Calculated properties

crystal, space group, system, theory, remark, result, observed
iridium dioxide, P42/mnm, pressurized to 3 GPa, GGA-PBEsol, -, elastic stiffness coefficient c33 690.6 GPa; elastic stiffness coefficient c44 110.1 GPa; νH 0.355, -
hexagonal zinc(II) sulfide, -, initially wurtzite, r²SCAN, doubtful: it includes the strain energy of another functional's geometry, ΔE relative to the ZB phase 2.70 meV per atom, -
β-PbLi, Pm-3m, -, GGA-PBEsol, -, theoretical Eg 0.00 eV, -
zinc blende aluminium phosphide, F-43m, -, PBEsol+D3(BJ), -, atomic volume 20.2 Å³/atom, -
PtWGe2, Fm-3m, -, GGA-PBEsol, without LO-TO splitting, maximum zone-center phonon frequency (no LO-TO splitting) 194 1/cm, -
SnPt2Hf, Fm-3m, -, GGA-PBEsol, -, ΔEf -0.77 eV per atom, -
rock-salt HfC, Fm-3m, -, GGA-PBEsol, -, atomic volume 12.2 Å³/atom, -
Cu2SrSi2, I4/mmm, -, DFT-LDA, -, ΔEf -0.42 eV per atom, -
alpha-titanium, P63/mmc, "(0001) biaxial strain, ε = -2.4%", r²SCAN, -, ρ0λ within the basal plane 14.06 10⁻¹⁶ Ω m²; ρλ figure of merit for c-axis transport 10.28 10⁻¹⁶ Ω m²; ΔE vs. the undeformed cell 14.18 meV per atom; mean in-plane stress σ∥ (positive = tensile) -5.661 GPa, -
AlB2-type zirconium diboride, -, -, GGA-PBEsol, -, atomic volume 10.1 Å³/atom, volume = 10.18 Å³/atom (diffraction)
TiTa2C3, I4/mmm, -, GGA-PBEsol, -, ΔEf -0.81 eV per atom, -
PdCs2C2, P-3m1, -, PET-OMAD-S (machine-learned potential), -, incompressibility 32 GPa, -
xenotime YPO4, I41/amd, on the lattice of LuPO4, GGA-PBEsol, -, mean nearest-neighbour distance 1.660 Å; Y-site bond length averaged over the 8 nearest neighbours 2.302 Å, -
AlGa2As3, I-4m2, -, RPBE+D3, -, direction-averaged hole mass mh (harmonic mean) 0.146 mₑ, -
Hg3Sb2, P-3m1, -, GGA-PBEsol, -, D_calc 10.57 g/cm³; mean nearest-neighbour distance 2.952 Å; cell parameter a 4.458 Å; unit-cell parameter c 7.717 Å; avg. 1NN shell distance (Hg site) 3.024 Å, -
AlB2-type yttrium diboride, -, "(10-10) biaxial strain, ε = -0.75%", PET-MAD-S 1.6 (machine-learned potential), without LO-TO splitting, maximum zone-center phonon frequency (no LO-TO splitting) 603 1/cm, -